Fe₃MgY₂ [R3̄m] / r2SCAN / volume: 18.7 A^3/atom
TlSe-type GaInSe₂ / r2SCAN+rVV10 (remark: the crystal is unstable) / reaction energy ΔE_rxn for decomposition releasing Se(s): 0.97 eV per Se atom
CaCu5-type Ni₅Th, compare: unasked / PBEsol / GGA-PBEsol atomic volume: 13.47 A^3/atom / PBEsol formation enthalpy ΔHf at 0 K: -0.405 eV per atom / largest atomic magnetic moment calculated with the PBEsol functional: 0.25 Bohr magnetons; vs experiment: volume = 14.02 Å³/atom (diffraction), formation enthalpy = -208.8 kJ/mol (high-temperature direct synthesis calorimetry)
Cu₇GdLa [Cmc2₁] / PBE / maximum local magnetic moment: 7.00 Bohr magnetons / spontaneous magnetization: 0.00 T / absolute spin polarisation at the Fermi level: 0.0 % / ferromagnetic stabilization energy relative to the lowest competing magnetic order: -5 meV per magnetic atom
W₃VO₆ [Pc] / r2SCAN+U / volume: 11.4 A^3/atom
NiScAs [Pnma] / r2SCAN / total magnetic moment per atom: 0.00 Bohr magnetons per atom
Pt₂CuO₄ [P4₂/mmc] / r2SCAN / density: 10.41 g cm⁻³ / E_hull (compound itself excluded from the hull): 36 meV per atom / cohesive energy: 4.42 eV per atom / DOS(EF): 0.36 per eV per atom
Ca₂K₂OTe₂ [I4/mmm] / r2SCAN+rVV10 / total magnetic moment per atom: 0.00 Bohr magnetons per atom
Mg2MnO3 [P-3m1] / r2SCANh / computed electronic band gap: 3.70 eV
O3-CoNaO₂ / PBE / total magnetic moment per atom: 0.00 Bohr magnetons per atom
MgZnBe4N4 [P2/m] / HSEsol / computed minimum direct band gap: 5.09 eV / density: 4.05 g cm⁻³ / E_hull (compound itself excluded from the hull): 34 meV per atom
Ti₂Mg₂Bi₂O₉ [Pbam] / r2SCAN / volume: 13.9 A^3/atom
NiCl3 [Fdd2] / PBE / volume: 22.8 A^3/atom
RuRhSiAs [Pmn21] / PBEsol / density: 8.98 g cm⁻³ / DOS(EF): 0.20 per eV per atom
Mg₂PbO₄ [Imma] / r2SCAN / density: 6.16 g cm⁻³ / E_hull (compound itself excluded from the hull): 38 meV per atom / cohesive energy: 4.61 eV per atom
Bi₃Ba₄LiO₁₂ [Im3̄m] / HSE06 / computed electronic band gap: 2.09 eV